DFT results

Within LDA, ordered Ba<sub>1.5</sub>Ca<sub>1.5</sub>SrTa<sub>2</sub>O<sub>9</sub> [P-6, hexagonal] (remark: doubtful: it includes the strain energy of another functional's geometry) is found to have a mixing energy relative to Ba<sub>3</sub>SrTa<sub>2</sub>O<sub>9</sub> and Ca<sub>3</sub>SrTa<sub>2</sub>O<sub>9</sub> in the P63/m structure of 32.14 meV per atom. V2Ru3Zn [P4/mmm] was studied in PET-OMAD-S (machine-learned potential), where its bulk modulus B equals 230 GPa. tungsten hemiboride [I4/mcm, tetragonal] ((110)-plane biaxial strain: +0.75%) was studied in HSE06, where its calculated VBM–CBM gap equals 0.0 eV. When unstrained W2B (I4/mcm) is measured, the band gap is 0 eV (a metal, no gap). Within PET-OMAD-S (machine-learned potential), CdZn2Se3 [P3m1] is found to have a lowest zone-centre optic mode frequency (negative when imaginary) of 36.74 cm⁻¹. Within mBEEF, SrPdCu<sub>2</sub> [R-3m, rhombohedral] (with the lattice vectors of SrAgCu<sub>2</sub>) (remark: doubtful) is found to have a DOS within ~0.2 eV of E<sub>F</sub> of 0.372 states/eV per atom. Within PBEsol, Sc<sub>2</sub>AlN<sub>3</sub> [Pmmm, orthorhombic] is found to have a bulk modulus B of 222 GPa. Within r²SCAN, K2NiF4-type Sr<sub>2</sub>MnO<sub>4</sub> (ε<sub>biax</sub> = +2.4% in the (100) plane, all other strains zero) (remark: not the ground state) is found to have a lowest zone-centre optic mode frequency (negative when imaginary) of -146.1 cm⁻¹. Within DD-RSH-CAM, YAlN<sub>2</sub> [P3m1, trigonal] ([1-100] axis strained uniaxially by -1.5%) is found to have a calculated VBM–CBM gap of 3.1 eV.